Computed values

Task: estimate the HSE06+D3 result for CClN (I4mm) (P = 4.5 GPa) (remark: doubtful: two programs disagree under rVV10).
Answer: average electron effective mass 1.03 m_0

Q: What does LDA give for Co3Si (Pm-3m)?
A: The electronic density of states near the Fermi level (within about 0.2 eV) is 1.587 states/eV per atom, the Fermi velocity averaged over the Fermi surface is 1.722 10⁵ m/s, the DOS spin polarization near EF is -32.96 % and the largest atomic spin magnetic moment is 0.411 μB.

Task: estimate the Stillinger-Weber (force field) result for Hg3Zn2Te5 (I-4m2) (remark: without LO-TO splitting).
Answer: maximum zone-center phonon frequency (no LO-TO splitting) 259 cm^-1

Task: estimate the PBEsol+DMFT result for Ag3Mn (P4/mmm) ([110]–[001] shear strain: +3.6%).
Answer: largest screened d-shell local moment in the paramagnetic phase 3.852 μB and largest instantaneous d-shell magnetic moment 3.910 μB

Q: What does HSE06 give for BiAg5O5 (C2/m) (remark: doubtful: the average over energy may be far from the value at the Fermi level itself, and can even change the other way)?
A: The electronic density of states near the Fermi level (within about 0.4 eV) is 0.190 states/eV per atom.

Q: What does GW (G0W0@PBE) give for Rb2SiF6 (Fm-3m) (with the lattice vectors of Cs2SiF6)?
A: The calculated band gap Eg is 10.76 eV.

Task: estimate the r2SCAN result for SnZnSe2 (P4/mmm).
Answer: mass per unit volume 6.154 g/cm^3, average nearest-neighbor distance 2.837 Å, a-axis lattice constant 4.033 Å, c-axis length 5.674 Å and mean distance between the zinc site and the 6 closest atoms 2.847 Å

Task: estimate the PBEsol+D3(BJ) result for BaSiN2 (I-42d).
Answer: calculated band gap Eg 2.17 eV
Measurements on BaSiN2 (Cmce) find a band gap of 4.1 eV (powder, diffuse reflectance).

Task: estimate the r²SCAN-L result for NiPdYBaO5 (P4mm).
Answer: atomic volume 13.0 Å^3/atom

Q: What does r2SCAN give for PdPt6Au2In3 (P3m1)?
A: The electronic density of states near the Fermi level (within about 0.4 eV) is 0.385 states/eV per atom.

Q: What does PBEsol give for V2WC (Cmcm) (ε_[100] = +2%, uniaxial)?
A: The electronic density of states near the Fermi level (within about 0.2 eV) is 0.482 states/eV per atom, the strain-induced change in total energy is 4.771 meV/atom and the σ_uniaxial (tensile > 0) is 6.999 GPa.

Task: estimate the TASK result for Sn2SSe3 (P-1).
Answer: calculated band gap Eg 1.22 eV

Q: What does r²SCAN+D3(BJ) give for CSe2 (Cmce) (P = 3 GPa)?
A: The atomic volume is 23.3 Å^3/atom.

Task: estimate the r2SCAN result for Cr3Ir (Pm-3n) (-1.5% biaxial strain in the (001) plane) (remark: doubtful).
Answer: lattice strain perpendicular to the (001) planes 1.350 %

Q: What does HLE17 give for AlAgSe2O8 (C2/m) (P = 2 GPa)?
A: The average electron effective mass is 0.61 m_0.

Task: estimate the PBEsol result for InAlRh4La4 (C2/m).
Answer: electronic density of states near the Fermi level (within about 0.2 eV) 0.779 states/eV per atom

Q: What does PBEsol give for CuSiSbS (R3m)?
A: The k (193 nm) is 2.168.

Q: What does BEEF-vdW give for PdCoB2 (P21/c) (ε_[010] = -1%, uniaxial)?
A: The electronic density of states near the Fermi level (within about 0.4 eV) is 0.456 states/eV per atom.

Task: estimate the PBEsol result for Hf2BiScBa2O9 (Cmmm).
Answer: average electron effective mass 0.65 m_0

Task: estimate the rev-vdW-DF2 result for Ba5Sr3Ca2Zn2 (I4mm) (I4mm order with 53% unlike pairs) (remark: doubtful: it includes the strain energy of another functional's geometry).
Answer: ΔE vs. Imm2 order 10.57 meV/atom

Q: What does PBEsol give for FrCsMnF5 (Pmmm) (remark: doubtful)?
A: The hole effective mass (harmonic mean over directions) is 2.141 m_0.

Task: estimate the r²SCAN+SOC result for Y8C2BiAs3 (Amm2).
Answer: ΔHf -0.98 eV per atom

Task: estimate the SevenNet-0 (machine-learned potential) result for AuUSb2 (P4/nmm) (under biaxial strain of +3% in the (001) plane, other dimensions fixed).
Answer: strain-induced change in total energy 21.87 meV/atom and average in-plane normal stress (+ tensile, − compressive) 4.591 GPa

Task: estimate the r²SCAN+D3(BJ) result for C4H8Cl2N8Zn (P21/c).
Answer: atomic volume 11.5 Å^3/atom
In experiments on it, the volume is 12.12 Å³/atom (293 K, diffraction).